{"formula": "HfPtNi2", "sg": "P4/mmm, tetragonal", "xc": "GGA-PBEsol", "DOS within ~0.2 eV of EF [states/eV per atom]": 0.280, "mean magnitude of the group velocity on the Fermi surface [10⁵ m/s]": 2.533, "Voigt–Reuss–Hill shear modulus [GPa]": 102.5, "E_Hill [GPa]": 266.1, "single-crystal elastic constant C11 [GPa]": 348.2, "single-crystal elastic constant C12 [GPa]": 172.6}
{"formula": "lonsdaleite (carbon)", "xc": "PBEsol on HSE06 bands + spin-orbit coupling", "electron mobility (directional average, 300 K) [cm2/V·s]": 22770, "basal-plane electron mobility at 300 K [cm2/V·s]": 16980, "300 K electron mobility along the crystallographic c-axis [cm2/V·s]": 34340, "directionally averaged hole mobility at 300 K [cm2/V·s]": 6682, "mobility of holes parallel to the basal plane at T = 300 K [cm2/V·s]": 6676, "300 K hole mobility along the crystallographic c axis [cm2/V·s]": 6694, "observed": "C (adamantine): electron mobility = 1800 cm²/(V s) (300 K, Hall mobility); C (diamond, Fd-3m): hole mobility = 1600 cm²/(V s) (undoped bulk); C (graphite, P63/mmc): electron mobility = 20000 cm²/(V s) (in the basal plane), electron mobility = 100 cm²/(V s) (along c, 300 K), hole mobility = 15000 cm²/(V s) (in the basal plane, 298 K), hole mobility = 90 cm²/(V s) (along c, 300 K)"}
{"formula": "Zr3S5Te", "sg": "P3m1, trigonal", "case": "under 6 GPa", "xc": "r2SCAN+D3(BJ)", "calculated bandgap [eV]": 0.0}
{"formula": "ScAlN2", "sg": "R-3m", "xc": "HSEsol", "calculated direct band gap [eV]": 2.642}
{"formula": "ZnCd2C3N6", "sg": "C2/m", "case": "-1% biaxial strain in the (010) plane", "xc": "optB88-vdW", "calculated direct band gap [eV]": 2.353}
{"formula": "Hg3ZnSe4", "sg": "R3m, rhombohedral", "xc": "Stillinger-Weber (force field)", "remark": "without LO-TO splitting", "top zone-centre optical mode [1/cm]": 311}
{"formula": "CsRbH4N2", "sg": "Pm, monoclinic", "xc": "GGA-PBEsol", "compression modulus [GPa]": 14}
{"formula": "RhAsS", "sg": "Pca21, orthorhombic", "xc": "DD-RSH-CAM+SOC", "calculated direct band gap [eV]": 2.164}
{"formula": "Ga2SiS", "sg": "I-42d", "xc": "r²SCAN", "highest Gamma-point phonon wavenumber of the calculated cell [1/cm]": 412.2}
{"formula": "Cd2BN2Cl", "sg": "C2/c", "xc": "PET-MAD-S 1.6 (machine-learned potential)", "remark": "without LO-TO splitting", "top zone-centre optical mode [1/cm]": 1717}
{"formula": "CsYIn2I4Br2", "sg": "P1, triclinic", "xc": "GW (G₀W₀@r2SCAN)", "calculated direct band gap [eV]": 4.044}
{"formula": "Ti3MoAl4", "sg": "C2, monoclinic", "xc": "MACE-MPA-0 (machine-learned potential)", "remark": "doubtful: the cell is unstable against strain in DFT", "compression modulus [GPa]": 133}
{"formula": "TiSnSe4", "sg": "P-3m1, trigonal", "xc": "rVV10", "single-crystal elastic constant C33 [GPa]": 37.64, "single-crystal elastic constant C44 [GPa]": 8.16, "isotropic Poisson ratio (VRH)": 0.285}
{"formula": "GeSiC", "sg": "P-3m1, trigonal", "xc": "PET-OMat-S (machine-learned potential)", "remark": "without LO-TO splitting", "top zone-centre optical mode [1/cm]": 890}
{"formula": "NaFeS3", "sg": "R-3, rhombohedral", "case": "under biaxial strain of +1% in the (0001) plane", "xc": "r²SCAN", "unit cell dimension a [Å]": 6.017, "c [Å]": 18.47, "volumetric mass density [g/cc]": 3.011, "mean nearest-neighbour (NN) spacing [Å]": 2.351, "shortest Na nearest-neighbour distance [Å]": 2.892, "longest Na bond length in the first coordination shell [Å]": 3.392}
{"formula": "chalcopyrite CuBSe2", "xc": "mBJ", "calculated direct band gap [eV]": 1.984}
{"formula": "RbNaBr2", "sg": "R-3m, rhombohedral", "xc": "evGW0@r2SCAN", "calculated direct band gap [eV]": 7.220}
{"formula": "HfRhNiSn", "sg": "F-43m, cubic", "xc": "HISS", "single-crystal elastic constant C44 [GPa]": 64.41, "isotropic Poisson ratio (VRH)": 0.395}
{"formula": "LiCa2PO", "sg": "P4/mmm, tetragonal", "xc": "MACE-MPA-0 (machine-learned potential)", "compression modulus [GPa]": 63}
{"formula": "Cs2KRbAu2P2", "sg": "Pm", "case": "at 8 GPa", "xc": "HSE", "wavenumber of the lowest-lying optical phonon at the Brillouin zone centre (negative if imaginary) [1/cm]": 51.84}
{"formula": "Sc2ZrIn", "sg": "P4/mmm, tetragonal", "case": "under biaxial strain of -1% in the (001) plane", "xc": "PET-OMAD-S (machine-learned potential)", "remark": "doubtful: it relaxed to a cell whose proportions differ from the given one's by over 8%", "mean atomic volume [Å^3/atom]": 22}
{"formula": "Ca2NI", "sg": "P63/mmc, hexagonal", "case": "under biaxial strain of +3% in the (10-10) plane", "xc": "r²SCAN", "static dielectric constant ε0": 16}
{"formula": "Ge2N2O", "sg": "Cmc21, orthorhombic", "xc": "MS1", "mean atomic volume [Å^3/atom]": 14, "observed": "volume = 13.68 Å³/atom (diffraction)"}
{"formula": "In6PAs3Sb2", "sg": "P3m1, trigonal", "xc": "LDA", "remark": "doubtful: it includes the strain energy of another functional's geometry", "formation energy [eV atom⁻¹]": -0.1}
{"formula": "SrLa2Se2F4", "sg": "I4/mmm, tetragonal", "xc": "r²SCAN", "reciprocal of the direction-averaged inverse hole effective mass [m_e]": 0.570}
{"formula": "BaCaAu2Zn2", "sg": "P-3m1, trigonal", "xc": "HSE", "mean atomic volume [Å^3/atom]": 25}
{"formula": "ZrTi2N", "sg": "Cmmm, orthorhombic", "case": "lattice parameters set to ZrTi2O values", "xc": "HSE", "calculated bandgap [eV]": 0.0}
{"formula": "Ba5P4", "sg": "Cmce, orthorhombic", "xc": "r²SCAN", "calculated bandgap [eV]": 1.2}
{"formula": "cubic antiperovskite Fe3ZnC", "xc": "HISS", "mean atomic volume [Å^3/atom]": 13}
{"formula": "SrHfPd2", "sg": "P4/mmm, tetragonal", "xc": "OFR2", "mean atomic volume [Å^3/atom]": 21}
{"formula": "V6RuMo", "sg": "Amm2, orthorhombic", "xc": "MACE-MPA-0 (machine-learned potential)", "remark": "without LO-TO splitting", "top zone-centre optical mode [1/cm]": 282}
{"formula": "rubidium silver bismuth chloride (Rb2AgBiCl6)", "sg": "Fm-3m, cubic", "xc": "LDA", "remark": "doubtful: it includes the strain energy of another functional's geometry", "formation energy [eV atom⁻¹]": -1.4}